C4H6AuF6N2P (Pa-3): calculated and measured properties

Lattice constant a: calculated: rVV10 9.707 Å | measured: 9.81 Å (90 K, diffraction)
Volume: calculated: rVV10 11.43 Å³/atom; SevenNet-l3i5+D3(BJ) (machine-learned potential) 11.93 Å³/atom; r²SCAN+D3(BJ) 11.25 Å³/atom | measured: 11.80 Å³/atom (90 K, diffraction)